| Crystal | Symmetry | Case | Method | Remark | Highest zone-center phonon frequency [cm-1] | expt. |
|---|---|---|---|---|---|---|
| Ga2TeSe | R3m | - | PET-MAD-S 1.6+D3(BJ) (machine-learned potential) | without LO-TO splitting | 295 | - |
| tetragonal Ca4SeTe3 | P-4m2, No. 115 | - | MACE-MPA-0 (machine-learned potential) | without LO-TO splitting | 210 | - |
| cubic titanium monocarbide | - | ε = +2% along [001], all other strain components zero | GFN1-xTB (tight binding) | without LO-TO splitting | 379 | - |
| c-boron nitride | - | +2.4% [110] uniaxial strain | MACE-MPA-0+D3(BJ) (machine-learned potential) | without LO-TO splitting | 991 | unstrained BN (zinc blende (cubic), F-43m): highest zone-centre phonon = 1056 cm⁻¹ (Raman scattering) |
| Al2PSb | P3m1 | at 3 GPa | LDA | without LO-TO splitting | 438 | - |
| tetragonal PbSrTi2O6 | P4mm, No. 99 | using the BaSrTi2O6 cell parameters | PBE | without LO-TO splitting | 778 | - |
| MgCdSSe | P3m1 | - | MACE-MPA-0 (machine-learned potential) | without LO-TO splitting | 278 | - |
| Re6IrPd | P-6m2 | - | SevenNet-l3i5 (machine-learned potential) | without LO-TO splitting | 221 | - |
| monoclinic MgCuO2 | Cm, No. 8 | - | SevenNet-l3i5 (machine-learned potential) | without LO-TO splitting | 536 | - |
| trigonal Pb2SeTe | P3m1, No. 156 | - | PBE | without LO-TO splitting | 114 | - |
| δ′-LiAl3 | - | - | PBE+D3 | without LO-TO splitting | 367 | - |
| orthorhombic WMoIrCu | Pmm2, No. 25 | - | SevenNet-0 (machine-learned potential) | without LO-TO splitting | 208 | - |
| tetragonal titanium aluminide (TiAl) | P4/nmm, No. 129 | -0.5% [100] uniaxial strain | PBEsol | without LO-TO splitting | 280 | - |
| PbZr3O4F6 | Fm-3m | at 16 GPa | PET-OMAD-S (machine-learned potential) | without LO-TO splitting | 700 | - |
| tetragonal MnFeCo6 | P4/mmm, No. 123 | - | MEAM (force field) | without LO-TO splitting | 274 | - |
| trigonal CdZnSSe | P3m1, No. 156 | - | LDA | without LO-TO splitting | 346 | - |
| A-type lanthanum(III) oxide | - | [1-100], [11-20] shear strain component = +6.75% | PBEsol | without LO-TO splitting | 442 | unstrained La2O3 (P-3m1): highest zone-centre phonon = 408 cm⁻¹ (single crystal, Raman spectroscopy) |
| cubic Ti3Sn | Pm-3m, No. 221 | - | PBEsol | without LO-TO splitting | 248 | - |
| hexagonal gallium(III) phosphide | - | - | LDA | without LO-TO splitting | 377 | GaP (F-43m): highest zone-centre phonon = 366 cm⁻¹ (300 K, infrared reflectivity) |
| trigonal MnPtNi | P3m1, No. 156 | - | PET-OMat-S (machine-learned potential) | not the ground state; without LO-TO splitting | 272 | - |
| In2AlPSb2 | I-4m2 | - | PET-OMAD-S (machine-learned potential) | without LO-TO splitting | 321 | - |
| cubic rubidium cadmium trifluoride | - | using the KCdF3 cell parameters | PBEsol | without LO-TO splitting | 436 | - |
| indium(III) nitride (InN) | - | - | r²SCAN | without LO-TO splitting | 574 | InN (F-43m): highest zone-centre phonon = 457 cm⁻¹ (film, Raman scattering) |
| trigonal hafnium ditelluride (HfTe2) | P-3m1, No. 164 | - | LDA | without LO-TO splitting | 187 | - |
| orthorhombic HgZnSTe | Pmm2, No. 25 | -0.8% equibiaxial strain in (001) | Stillinger-Weber (force field) | without LO-TO splitting | 423 | - |
| orthorhombic Ge2SnTiO6 | Pmm2, No. 25 | - | SevenNet-l3i5 (machine-learned potential) | without LO-TO splitting | 877 | - |
| rhombohedral In3GaP4 | R3m, No. 160 | - | PBEsol | without LO-TO splitting | 357 | - |
| anti-K2NiF4-type Ca4Sb2O | - | - | MACE-MPA-0+D3(BJ) (machine-learned potential) | without LO-TO splitting | 348 | - |
| glaserite-type Na2BaMgP2O8 | P-3m1, No. 164 | - | PBEsol | without LO-TO splitting | 1094 | - |
| triclinic Hf3ZrTi2N6 | P-1, No. 2 | - | PET-OMat-S (machine-learned potential) | without LO-TO splitting | 555 | - |
| Sr2ZrNbO6 | P4/mmm | - | SevenNet-l3i5 (machine-learned potential) | without LO-TO splitting | 662 | - |
| monoclinic YScSi2O7 | C2, No. 5 | - | PBEsol | without LO-TO splitting | 1053 | - |